Computed values

When Cs2NaAgF6 [Fm-3m] is calculated with MS-B86bl (remark: doubtful: the average over energy may be far from the value at the Fermi level itself, and can even change the other way), the density of states within about 0.2 eV of the Fermi level is 0.987 states/eV per atom. We ran HISS+SOC on ordered Ba0.5Ca0.5Ta0.5Nb0.5O3 [F-43m, no. 216] (ε_[001] = +3%, uniaxial) and found that its calculated band gap is 0.00 eV. We ran r2SCAN+D3(BJ) on Sr2TeBr2 [R-3m] and found that its formation energy is -2.36 eV/atom. We ran GFN1-xTB (tight binding) on Pb4SnSe3Te2 [I4mm, no. 107] (ε_biax = -2% in the (001) plane) and found that its energy relative to the unstrained cell is 20.34 meV/atom and its mean in-plane stress, positive in tension is -6.129 GPa. When Ir2AgRu4 [Imm2] is calculated with DFT (PBEsol), the density is 15.22 g/cm³, the mean distance to the nearest neighbour is 2.642 Å, the lattice constant a is 2.696 Å, the lattice constant b is 3.792 Å, the lattice constant c is 19.14 Å and the mean distance from the Ir site to its 12 nearest neighbours is 2.705 Å. We ran DFT (PBEsol) on Ag2CuSnTe4 [C2] and found that its volume is 29.9 Å³/atom. We ran PET-OMat-S (machine-learned potential) on Y2ScZn6Al6 [Fmmm, no. 69] (ε_[001] = +1.2%, uniaxial) and found that its energy relative to the unstrained cell is 0.860 meV/atom and its uniaxial stress, positive in tension is 1.266 GPa. When LuIrAl [P-62m, no. 189] (ε_biax = -3.6% in the (0001) plane) is calculated with TM (remark: doubtful), the energy relative to the unstrained cell is 16.95 meV/atom. When Sc6BC [P2/m, no. 10] (ε_biax = -1.6% in the (001) plane) is calculated with N12, the calculated band gap is 0.00 eV. We ran DFT (r2SCAN) on Zr3B4 [Immm, no. 71] and found that its density of states within about 0.2 eV of the Fermi level is 0.441 states/eV per atom. When La2PdCuO6 [R-3, no. 148] (ε_biax = +3% in the (0001) plane) is calculated with MACE-MPA-0 (machine-learned potential), the volume is 12.9 Å³/atom. When Ba2CuP2 [Cmc2_1, no. 36] is calculated with optPBE-vdW, the density of states within about 0.2 eV of the Fermi level is 0.621 states/eV per atom. We ran DFT (r2SCAN) on Pb3CdTe4 [R-3m, no. 166] (+2.4% biaxial strain in (0001), no Poisson relaxation) and found that its hole mass (harmonic mean over directions) is 0.289 m_e, its energy relative to the unstrained cell is 11.18 meV/atom and its mean in-plane stress, positive in tension is 2.148 GPa. When MnFePdNi [P2/m] is calculated with PBEsol+SOC (remark: not the ground state), the calculated band gap is 0.00 eV. When MgHg5SeTe5 [P3m1, no. 156] is calculated with r2SCAN+D3(BJ), the calculated band gap is 0.00 eV. When TbCuAs2 [P4/nmm, no. 129] (ε_biax = +0.75% in the (001) plane) is calculated with DFT (r2SCAN), the volume is 18.8 Å³/atom. As measured, unstrained TbCuAs2 (P4/nmm) has a volume of 18.83 Å³/atom (293 K, diffraction).